Computed values

Calculations on ZnHfN2 (R-3m) with MS0 (remark: doubtful) yield an electron effective mass of 0.50 m0.
With EAM (force field), we obtain for Au3AgCu2 (P4/mmm) a lowest zone-center optical phonon frequency (negative if imaginary) of 49.32 cm^-1.
Calculations on Ta3Te (Pm-3n) with DFT-PBEsol yield a ν_H of 0.297, a polycrystalline longitudinal sound velocity of 4.538 km s⁻¹, a transverse elastic wave velocity in the polycrystal of 2.437 km s⁻¹ and an elastic-constant Debye temperature T_D of 308.9 K.
With CHGNet 0.3.0 (machine-learned potential), we obtain for D019 WCo3 (P63/mmc) (-3% biaxial strain in the (10-10) plane) a lowest zone-center optical phonon frequency (negative if imaginary) of 76.69 cm^-1.
Calculations on Be2Mg2Se3S (Cm) with DFT-r2SCAN yield a calculated energy gap of 3.19 eV.
Calculations on CaTlSbBr2Cl4 (C2) with DFT (LDA) yield a direction-averaged hole mass m_h (harmonic mean) of 1.546 m0.
Calculations on YTi2TaO8 (I-4m2) (on the lattice of LaTi2TaO8) with DFT-r2SCAN yield a calculated energy gap of 3.07 eV.
With Tersoff (force field), we obtain for zinc oxide (F-43m) (+2.4% uniaxial strain along [001]) (remark: without LO-TO splitting) a highest Γ-point phonon frequency of 711 cm^-1. Measurements on ZnO (P63mc) find a highest zone-centre phonon of 552 cm⁻¹ (the silent B1 mode, at 10 K, by inelastic neutron scattering, on a single crystal).